Calculated properties

Calculations on chromium uranate (CrUO4) (space group No. 60) with r2SCAN+U yield a volume per atom of 12 Å³/atom. When it is measured, the volume is 12.09 Å³/atom (diffraction).

With spin-polarised G0W0 from HSE06 (with r2SCAN+U's spin-orbit coupling added), we obtain for In2V2O7 (space group No. 227) (start: HSE06) an E_g (HSE06+G0W0+SOC) of 1.87 eV, a splitting between majority- and minority-spin CBMs (HSE06-based G0W0, SOC included) of 0.26 eV and an energy of the lowest unoccupied d state above the CBM (G0W0 on HSE06, with SOC) of 0.26 eV.

Calculations on Fe3Co4Ga (space group No. 229) with r2SCAN yield a formation energy of -0.2 eV per atom.

Calculations on MgNi2Si2 (space group I4/mmm) with r2SCAN yield a volume per atom of 14 Å³/atom.

With derived from VASP (r2SCAN) and from the RPA on formation and cohesion (on r2SCAN's orbitals), we obtain for CuSbS (space group Pnma) a RPA formation energy minus that of the density functional of -0.005 eV per atom.

Calculations on Y4Co (space group No. 43) with r2SCAN (remark: the magnetic order is undecided) yield a net magnetic moment μ of 0.2 Bohr magnetons per atom.

Calculations on NaCu3Ni4O12(110) surface (space group No. 204) with r2SCAN yield an E_surf of 1.1 J/m^2.

Calculations on arsenic trioxide (As2O3) (space group No. 4) with r2SCAN+rVV10 yield a K_0 of 20 GPa. In the lab, As2O3 (amorphous) shows a bulk modulus of 10.9 GPa.

With r2SCAN, we obtain for Zr2TcRh (space group Fm-3m) a volume per atom of 18 Å³/atom.

Calculations on LaPS (space group No. 62) with the RPA on a reaction (on r2SCAN's orbitals) yield a ΔE_RPA for loss of S(s) of 2.06 eV per S atom.

Calculations on the (110) surface of FeAlTiO5 (space group Cmc21) with r2SCAN yield an E_surf of 1.0 J/m^2.

Calculations on Mn2CoAl2B2 (space group No. 65) with r2SCAN yield a formation energy of -0.4 eV per atom.

With AFQMC on cohesion (with the RPA's size correction), we obtain for MgBeSe2 (space group I-42d) an auxiliary-field QMC cohesive energy E_coh of 3.80 eV per atom and a relative correlation contribution to the cohesive energy of 29 %.

With r2SCAN, we obtain for Sc4TiN5(112) surface (space group No. 139) an E_surf of 1.6 J/m^2.

Calculations on Li4TiS4(101) surface (space group No. 121) with r2SCAN yield an E_surf of 0.4 J/m^2.

With r2SCAN, we obtain for Gd2PtGe2(001) surface (space group No. 12) an E_surf of 1.1 J/m^2.

With r2SCAN, we obtain for LuY(PO4)2 (space group No. 119) a formation energy of -3.3 eV per atom.

With the RPA on formation and cohesion (on r2SCAN's orbitals), we obtain for LiAu3In (space group Cm) (remark: from fcc In) a ΔE_f^RPA of -0.34 eV per atom.

Calculations on CsSnSbTe3 (space group P21/m) with G0W0 from r2SCAN, before the exciton yield a one-shot GW bandgap before subtracting the exciton binding energy of 1.33 eV.

Calculations on SrPt2B(10-12) surface (space group No. 180) with r2SCAN yield an E_surf of 1.1 J/m^2.

Calculations on AgAl3As2Te2 (space group No. 115) with r2SCAN yield a K_0 of 60 GPa.

With r2SCAN, we obtain for B1 titanium carbide a mass per unit volume of 4.91 g/cm³, a signed distance to the hull of all other phases (positive above) of -47 meV per atom, an atomization energy per atom of 7.12 eV per atom and a N(E_F) of 0.12 per eV per atom. Measurements on TiC (Fm-3m) find a density of 4.92 g/cm³ (298 K) and a cohesive energy of 7.15 eV per atom (NaCl type).

Calculations on a (0001)-oriented surface of calcium nitride bromide (Ca2NBr) (space group No. 166) with r2SCAN+rVV10 yield an E_surf of 0.7 J/m^2.

With derived from the RPA on the spins' coupling (on r2SCAN+U's orbitals), we obtain for Li5Ni2Fe5O12 (space group No. 10) a RPA stabilization energy of the lowest antiferro- or ferrimagnetic order over FM of 31 meV per magnetic atom.